compound  space group  case  theory  remark  result  experiment
InGa₃N₃Sb  Cm  constrained to the InAl₃N₃Sb lattice  r²SCAN+D4+SOC  -  near-Fermi-level density of states (DOS, window half-width ≈ 0.2 eV) 0.346 states/eV per atom  -
Ti₂Co₃Al  P4/mmm  -  DFT (PBEsol)  -  near-Fermi-level density of states (DOS, window half-width ≈ 0.2 eV) 0.777 states/eV per atom; spin polarisation in the vicinity of the Fermi level 26.87 %; Hill shear modulus 77.31 GPa; Hill-averaged Young's modulus 202.9 GPa; elastic stiffness constant C11 252.8 GPa; elastic stiffness constant C12 143.8 GPa  -
MnAgCuAl  F-43m  -  vdW-DF-cx  -  near-Fermi-level density of states (DOS, window half-width ≈ 0.2 eV) 0.337 states/eV per atom; mean Fermi speed 7.744 10⁵ m/s; spin polarisation in the vicinity of the Fermi level -7.20 %; highest spin moment of any atom 3.655 μB  -
NiO  Pm-3m  -  DFT-LDA  not the ground state  near-Fermi-level density of states (DOS, window half-width ≈ 0.2 eV) 1.110 states/eV per atom; mean Fermi speed 2.068 10⁵ m/s; spin polarisation in the vicinity of the Fermi level -59.22 %; highest spin moment of any atom 1.359 μB  NiO (rhombohedrally distorted rocksalt, antiferromagnetic, Fm-3m): ordered moment = 1.9 μB (for Ni, 7.7 K, neutron powder diffraction)
L10 CoPt  -  -0.75% (001) biaxial strain  DFT (PBEsol)  -  near-Fermi-level density of states (DOS, window half-width ≈ 0.2 eV) 1.057 states/eV per atom; mean Fermi speed 3.944 10⁵ m/s; spin polarisation in the vicinity of the Fermi level -61.99 %; highest spin moment of any atom 1.837 μB; average in-plane normal stress (+ tensile, − compressive) -3.205 GPa  CoPt (P4/mmm): ordered moment = 1.7 μB (for Co, on a powder)
Sc3Au2Zn2Sn2  Cm  -  optB88-vdW  -  near-Fermi-level density of states (DOS, window half-width ≈ 0.2 eV) 0.568 states/eV per atom  -
Mg2Pd6B  Fm-3m  -  MS-PBEl  -  near-Fermi-level density of states (DOS, window half-width ≈ 0.2 eV) 0.425 states/eV per atom  -
LaGe₄C₄  P6̄m2  -  HSE06 hybrid DFT  -  near-Fermi-level density of states (DOS, window half-width ≈ 0.2 eV) 0.301 states/eV per atom  -
ordered Sr₀.₅Ca₀.₅NiAl₃  Amm2  -  HSE06 hybrid DFT  -  near-Fermi-level density of states (DOS, window half-width ≈ 0.2 eV) 0.364 states/eV per atom  -
VC  P-6m2  -  WC  -  near-Fermi-level density of states (DOS, window half-width ≈ 0.2 eV) 0.914 states/eV per atom; mean Fermi speed 2.503 10⁵ m/s; spin polarisation in the vicinity of the Fermi level -10.68 %; highest spin moment of any atom 0.422 μB  -
MgHfNi₄  F4̄3m  -  revTPSS  -  near-Fermi-level density of states (DOS, window half-width ≈ 0.2 eV) 0.692 states/eV per atom  -
BaMgCu  P4/nmm  (001) biaxial strain, ε∥ = +2%, ε⊥ = 0  DFT-LDA  -  near-Fermi-level density of states (DOS, window half-width ≈ 0.2 eV) 0.771 states/eV per atom  -
Ti₂ZnGa  P4/mmm  (001) biaxial strain, ε∥ = +3.6%, ε⊥ = 0  DFT (PBEsol)  -  near-Fermi-level density of states (DOS, window half-width ≈ 0.2 eV) 0.956 states/eV per atom; total energy per atom referenced to zero strain 27.64 meV/atom; average in-plane normal stress (+ tensile, − compressive) 8.091 GPa  -
NbRuCo  P63/mmc  -  r2SCAN meta-GGA  -  near-Fermi-level density of states (DOS, window half-width ≈ 0.2 eV) 0.683 states/eV per atom; Hill shear modulus 108.9 GPa; Hill-averaged Young's modulus 287.2 GPa; elastic stiffness constant C11 452.6 GPa; elastic stiffness constant C12 187.5 GPa; elastic stiffness constant C13 161.9 GPa  -
Cu₆Sn  R3̄m  +1.5% (101̄0) biaxial strain  HSE06 hybrid DFT  -  near-Fermi-level density of states (DOS, window half-width ≈ 0.2 eV) 0.223 states/eV per atom  -
Bi₃S₄  R3̄m  -  HISS  -  near-Fermi-level density of states (DOS, window half-width ≈ 0.2 eV) 0.293 states/eV per atom  -
AgCuInTe3  Cm  -  r2SCAN meta-GGA  -  near-Fermi-level density of states (DOS, window half-width ≈ 0.2 eV) 0.474 states/eV per atom  -
ZrMoN₂  P4/mmm  -  AM05  -  near-Fermi-level density of states (DOS, window half-width ≈ 0.2 eV) 0.635 states/eV per atom  -
C15 EuRh₂  -  -  BEEF-vdW  -  near-Fermi-level density of states (DOS, window half-width ≈ 0.2 eV) 2.661 states/eV per atom; spin polarisation in the vicinity of the Fermi level 75.08 %; highest spin moment of any atom 6.511 μB  -
CrNb4  I4/m  on the lattice of TaNb4  DFT (PBEsol)  -  near-Fermi-level density of states (DOS, window half-width ≈ 0.2 eV) 1.380 states/eV per atom  -
Fe₂Pd₃Ni  C2/m  -  optB88-vdW  -  near-Fermi-level density of states (DOS, window half-width ≈ 0.2 eV) 0.928 states/eV per atom; spin polarisation in the vicinity of the Fermi level -68.98 %; highest spin moment of any atom 2.957 μB  -
Ti₃Se  Cmcm  -  optB88-vdW  -  near-Fermi-level density of states (DOS, window half-width ≈ 0.2 eV) 0.817 states/eV per atom  -
LiRu₃C  Pm3̄m  -  r2SCAN meta-GGA  -  near-Fermi-level density of states (DOS, window half-width ≈ 0.2 eV) 1.270 states/eV per atom; Hill shear modulus 97.51 GPa; Hill-averaged Young's modulus 255.0 GPa; elastic stiffness constant C11 456.4 GPa; elastic stiffness constant C12 102.8 GPa; elastic stiffness constant C44 63.99 GPa  -
Au₃In  Pmmn  [010], [100] shear strain component = +2.25%  DFT-LDA  -  near-Fermi-level density of states (DOS, window half-width ≈ 0.2 eV) 0.306 states/eV per atom  -